Sc2Ru3Ga in Cmmm, orthorhombic | PBEsol | density of electronic states g(E) within roughly 0.2 eV on either side of the Fermi level: 0.870 states/eV per atom | Hill shear modulus: 70.12 GPa | Hill-averaged Young's modulus: 185.6 GPa | polarization-averaged intraband plasma energy: 5.172 eV | direction-averaged ρλ: 8.652 10⁻¹⁶ Ω m² | Poisson's ratio νH in the Hill approximation: 0.324
FeCoNi3 in Cm, monoclinic | r2SCAN | magnetic moment: 1.34 μB per atom
TaWMo4 in P-3m1, trigonal | LDA | density of electronic states g(E) within roughly 0.2 eV on either side of the Fermi level: 0.478 states/eV per atom
Rn in P63/mmc, at 3 GPa | PET-MAD-S 1.6+D3(BJ) (machine-learned potential) | atomic volume: 48.2 Å^3/atom
YPdIn in P-62m, hexagonal | PET-MAD-S 1.6 (machine-learned potential) | atomic volume: 21.8 Å^3/atom
Al7AsSb6 in R3m, rhombohedral | PBEsol | elastic stiffness constant C13: 30.30 GPa | elastic stiffness constant C33: 107.5 GPa | elastic stiffness constant C44: 26.44 GPa | Poisson's ratio νH in the Hill approximation: 0.272 | HV (empirical estimate): 4.503 GPa | longitudinal acoustic velocity (polycrystalline average): 4.775 km s⁻¹
MgZn4O5 in I-4, tetragonal | LDA | lowest zone-center optical phonon frequency (negative if imaginary): 129.8 cm⁻¹
Ba2CdH6 in P-3m1, trigonal | revTPSS | ΔEf: -0.39 eV/atom
Ag2SiS3 in Cc, monoclinic, [010] axis strained uniaxially by -2% | HSE06 | computed E_gap: 2.48 eV
TaPt2Cu in Pmmm, orthorhombic | RPA@r²SCAN | ΔEf: -0.54 eV/atom
Cu5Al3 in Cmmm, on the lattice of Ag5Al3 | PBEsol | computed E_gap: 0.00 eV
Zr3S3Se2Te in P3m1, trigonal, biaxially strained by -0.8% in the (0001) plane | LDA | atomic volume: 22.8 Å^3/atom
TiIrCu in Cmcm, orthorhombic | BEEF-vdW | density of electronic states g(E) within roughly 0.2 eV on either side of the Fermi level: 0.442 states/eV per atom
IrSi in P4/nmm | PET-OMat-S (machine-learned potential) | atomic volume: 14.1 Å^3/atom; vs lab value: IrSi (Pnma): volume = 13.99 Å³/atom (diffraction)
wurtzite AlP in P63mc, hexagonal | AM05 | atomic volume: 20.5 Å^3/atom
HfPtPdCu in I-4m2, tetragonal, (001)-plane biaxial strain: +2.4%, cell clamped out of plane | r2SCAN | mean nearest-neighbour distance: 2.811 Å | minimum distance from Pt to its nearest neighbors: 2.811 Å | longest Pt–X distance (X = first-shell neighbor): 2.886 Å
Cu2Sn3 in P-3m1 | r2SCAN (remark: without LO-TO splitting) | highest phonon wavenumber at q = 0 (without LO–TO splitting): 168 cm⁻¹
CsClF in I4/mmm, tetragonal | PBEsol | atomic volume: 27.7 Å^3/atom
Lu6Pb3O2 in I4/mmm, tetragonal, with the lattice vectors of La6Pb3O2 | PBEsol (remark: doubtful: a control may not isolate what it is meant to, or may not be quite as described) | density of electronic states g(E) within roughly 0.4 eV on either side of the Fermi level: 0.566 states/eV per atom
Al4BAs3P2 in R3m, rhombohedral | PET-OMat-S (machine-learned potential) | Hill shear modulus: 46.61 GPa | Hill-averaged Young's modulus: 116.9 GPa | elastic stiffness constant C11: 142.3 GPa | elastic stiffness constant C12: 46.69 GPa | elastic stiffness constant C13: 40.57 GPa | elastic stiffness constant C33: 173.5 GPa
Nb5Al in Cmmm, orthorhombic | r2SCAN (remark: without LO-TO splitting) | highest phonon wavenumber at q = 0 (without LO–TO splitting): 317 cm⁻¹
AgMn2GaTe4 in I-42m | HISS | computed lowest direct bandgap: 2.558 eV | directional harmonic mean hole mass ⟨1/mh*⟩⁻¹: 0.510 m0 | Hill shear modulus: 15.70 GPa | Hill-averaged Young's modulus: 42.07 GPa | largest single-site spin moment (m_max): 4.659 μB | Poisson's ratio νH in the Hill approximation: 0.340
Zr2NbIn in P4/mmm, tetragonal | vdW-DF-cx | atomic volume: 20.7 Å^3/atom
Li2AlRhO4 in P2/m, monoclinic | SevenNet-0 (machine-learned potential) | ΔEf: -1.99 eV/atom
BaLaCuSe3 in Cmcm, orthorhombic | PBEsol0 | computed lowest direct bandgap: 2.829 eV
YAlSbAsO8 in I-4m2, tetragonal | HISS | computed lowest direct bandgap: 4.535 eV
InAl2NAs2 in P3m1, +3% biaxial strain in the (0001) plane | r2SCAN | lattice parameter along the a axis: 3.974 Å | c: 9.235 Å | density: 4.372 g/cc | mean nearest-neighbour distance: 2.237 Å | minimum distance from As to its nearest neighbors: 2.440 Å | longest As–X distance (X = first-shell neighbor): 2.631 Å
LaAgZnAl2 in I-4m2, tetragonal | HSE06 | K0: 75 GPa
In4AlPSb4 in R3m | r2SCAN (remark: without LO-TO splitting) | highest phonon wavenumber at q = 0 (without LO–TO splitting): 316 cm⁻¹
YAgSe2 in C2/m, monoclinic, biaxially strained by -0.5% in the (010) plane | SevenNet-l3i5 (machine-learned potential) | atomic volume: 26.2 Å^3/atom
SrCaTe2 in P4/mmm, tetragonal | r2SCAN | lattice parameter along the a axis: 4.640 Å | c: 6.561 Å | density: 4.501 g/cc | mean nearest-neighbour distance: 3.280 Å | min. NN distance for Ca: 3.280 Å
Mg7CdO8 in R-3m, rhombohedral | r2SCAN | lowest zone-center optical phonon frequency (negative if imaginary): 76.37 cm⁻¹ | orientation-averaged phonon thermal conductivity at room temperature: 16.33 W/(m·K) | κL perpendicular to c at room temperature: 19.98 W/(m·K) | lattice thermal conductivity κL along c at room temperature: 9.027 W/(m·K) | average lattice thermal conductivity of the isotopically pure crystal at room temperature: 17.41 W/(m·K)